DFT results

formula & space group & system & theory & remark & result & observed \\
\hline
tetragonal sodium aluminum silicide NaAlSi & P4/nmm, no. 129 & - & WC & - & V/N 20.7 Å³ per atom & volume = 21.03 Å³/atom (diffraction) \\
tetragonal tin vanadium germanide SnVGe$_{2}$ & P-4m2, no. 115 & - & LDA & - & total magnetic moment per atom 0.19 μB per atom & - \\
orthorhombic Ti$_{2}$N$_{2}$O & Cmc2$_{1}$, no. 36 & +2% [100] uniaxial strain & PBE & - & V/N 16.8 Å³ per atom & - \\
ScAlN2 & P4/mmm & +1% uniaxial strain along [100] & PET-OMat-S (machine-learned potential) & without LO-TO splitting & highest Γ-point phonon frequency 633 cm⁻¹ & - \\
trigonal Cd$_{6}$S$_{3}$Se$_{2}$Te & P31m, no. 157 & -1.5% [1-100] uniaxial strain & PET-OMAD-S (machine-learned potential) & - & V/N 27.2 Å³ per atom & - \\
cubic strontium fluoride & - & +1% (110) biaxial strain & PBE & - & calculated electronic band gap 6.95 eV & - \\
orthorhombic In$_{4}$Te$_{3}$S & Cmmm, no. 65 & -0.8% (001) biaxial strain & PET-MAD-S 1.6 (machine-learned potential) & - & V/N 31.2 Å³ per atom & - \\
NiAs-type nickel(II) telluride & P6$_{3}$/mmc, no. 194 & -1% [0001] uniaxial strain & r2SCAN & - & electronic density of states near the Fermi level (within about 0.2 eV) 0.583 states/eV per atom & - \\
L10 NiFe & - & - & r2SCAN & - & electronic density of states near the Fermi level (within about 0.2 eV) 0.592 states/eV per atom; mean Fermi velocity ⟨v$_{F}$⟩ 5.322 10⁵ m/s; spin polarization ratio near the Fermi energy -56.53 %; maximum spin magnetic moment on a single atom 2.910 μB & Fe0.5Ni0.5 (alloy, Fm-3m): ordered moment = 2.6 μB (for Fe, neutron diffraction and magnetometry) \\
monoclinic ruthenium cobalt nickel silicide RuCo$_{2}$NiSi$_{8}$ & P2/m, no. 10 & - & PET-OMat-S (machine-learned potential) & - & Voigt–Reuss–Hill shear modulus 48.90 GPa; Young's modulus (Voigt–Reuss–Hill average) 133.3 GPa; Poisson's ratio from the Hill-averaged bulk and shear moduli 0.363; polycrystalline longitudinal sound velocity 6.679 km s⁻¹; speed of sound (shear waves, polycrystal) 3.095 km s⁻¹; elastic-constant Debye temperature T$_{D}$ 434.6 K & - \\
CuAu-ordered GaAlAs2 & P-4m2 & - & LDA & - & cell parameter a 3.984 Å; cell length c 5.622 Å; density ρ 4.587 g/cm3; average nearest-neighbor distance 2.437 Å & - \\
Co2NBr & P3m1 & - & MS2 & - & calculated electronic band gap 0.00 eV & - \\
orthorhombic Ti$_{2}$Co$_{2}$GeSi & Pmn2$_{1}$, no. 31 & - & SevenNet-0 (machine-learned potential) & - & Voigt–Reuss–Hill shear modulus 42.92 GPa; Young's modulus (Voigt–Reuss–Hill average) 119.0 GPa; Poisson's ratio from the Hill-averaged bulk and shear moduli 0.387; polycrystalline longitudinal sound velocity 5.981 km s⁻¹; speed of sound (shear waves, polycrystal) 2.572 km s⁻¹; elastic-constant Debye temperature T$_{D}$ 364.2 K & - \\
orthorhombic cobalt tungsten phosphide CoWP & Pnma, no. 62 & +3% [010] uniaxial strain & PW91 & - & V/N 12.5 Å³ per atom & - \\
orthorhombic GaAlAsSb & Pmm2, no. 25 & - & HSE06 & - & calculated electronic band gap 0.87 eV & - \\
orthorhombic tantalum tungsten silicide TaWSi$_{4}$ & Cmmm, no. 65 & -2.25% [001] uniaxial strain, lateral dimensions fixed & r2SCAN & - & electronic density of states near the Fermi level (within about 0.2 eV) 0.224 states/eV per atom; E$_{strain}$ 10.89 meV per atom; uniaxial stress (+ tensile, − compressive) -11.27 GPa & - \\
t-hafnium dioxide & - & -1.5% (110) biaxial strain & PBE & - & calculated electronic band gap 4.62 eV & unstrained HfO2 (monoclinic, P21/c): band gap = 5.7 eV \\
orthorhombic Fe-Pd-Pt compound FePd$_{2}$Pt & Fmmm, no. 69 & opposite spins on successive (100) layers & BLYP & - & electronic density of states near the Fermi level (within about 0.4 eV) 0.994 states/eV per atom; maximum spin magnetic moment on a single atom 3.259 μB & - \\
Sc3AlN4 & Pmmm & - & LDA & - & calculated direct band gap 0.202 eV & - \\
monoclinic Ge$_{2}$SSe & P2$_{1}$/m, no. 11 & - & GW (G0W0 from PBE) & - & calculated electronic band gap 1.23 eV & Ge2SSe (alloy, Pnma): band gap = 1.38 eV (polarised absorption and photoreflectance) \\
hexagonal TaNb$_{4}$CN$_{4}$ & P-6m2, no. 187 & - & PET-OMAD-S (machine-learned potential) & without LO-TO splitting & highest Γ-point phonon frequency 664 cm⁻¹ & - \\
cubic barium tantalum titanium oxide Ba$_{2}$TaTiO$_{6}$ & Fm-3m, no. 225 & - & PBEsol & - & incompressibility 180 GPa & - \\
cubic tin(II) selenide (SnSe) & Fm-3m, no. 225 & with the lattice vectors of PbSe & SevenNet-l3i5 (machine-learned potential) & - & Voigt–Reuss–Hill shear modulus 20.24 GPa; Young's modulus (Voigt–Reuss–Hill average) 50.33 GPa; C11 77.65 GPa; C12 10.15 GPa; C44 14.19 GPa; Poisson's ratio from the Hill-averaged bulk and shear moduli 0.243 & unstrained SnSe (α, Pnma): shear modulus = 16 GPa, Young's modulus = 39 GPa, Poisson's ratio = 0.22 \\
orthorhombic chromium molybdenum oxide Cr$_{2}$MoO$_{9}$ & Cmmm, no. 65 & - & TPSS & doubtful: it includes the strain energy of another functional's geometry & formation enthalpy -1.35 eV atom⁻¹ & - \\
BaSO3 & P21/m & - & SevenNet-0 (machine-learned potential) & - & V/N 17.1 Å³ per atom & - \\
hexagonal dinickel germanide (Ni$_{2}$Ge) & P6$_{3}$/mmc, no. 194 & - & PBE & - & formation enthalpy -0.28 eV atom⁻¹ & Ni2Ge (Pnma): formation enthalpy = -26.3 kcal/mol (298 K) \\
orthorhombic indium aluminum phosphide In$_{2}$Al$_{3}$P$_{5}$ & Imm2, no. 44 & +2% (100) biaxial strain & PBEsol & - & lowest optical-branch frequency at the BZ center (negative for an imaginary mode) 62.56 cm⁻¹ & - \\
trigonal MgZnSSe & P3m1, no. 156 & -1% (0001) biaxial strain & PBE & - & V/N 23.1 Å³ per atom & - \\
monoclinic tungstic oxide & P2$_{1}$/c, no. 14 & - & PET-OMat-S (machine-learned potential) & doubtful: the cell isn't fully relaxed & V/N 14.3 Å³ per atom & volume = 13.22 Å³/atom (diffraction) \\
rhombohedral silver metaphosphate (AgPO$_{3}$) & R3m, no. 160 & - & SevenNet-l3i5 (machine-learned potential) & - & lowest optical-branch frequency at the BZ center (negative for an imaginary mode) -143.4 cm⁻¹ & - \\
vacancy-ordered double perovskite cesium hexachlorogermanate & - & - & PBE & - & lowest optical-branch frequency at the BZ center (negative for an imaginary mode) 43.51 cm⁻¹; average electronic part of the relative permittivity 2.731; mean long-wavelength refractive index 1.652; optical anisotropy Δn (n$_{e}$ − n$_{o}$) 0.000 & refractive index = 1.68 (I1_1, at 589 nm) \\
cubic tantalum phosphide (TaP) & Fm-3m, no. 225 & - & r2SCAN & - & incompressibility 195 GPa & TaP (I41md): bulk modulus = 225 GPa (synchrotron XRD in a diamond anvil cell) \\